DFT results

BaCu4As2 [R-3m], +0.8% biaxial strain in the (0001) plane | PBEsol | volume 18 Å³ per atom; vs measured: unstrained BaCu4As2 (R-3m): volume 18.09 Å³/atom (diffraction)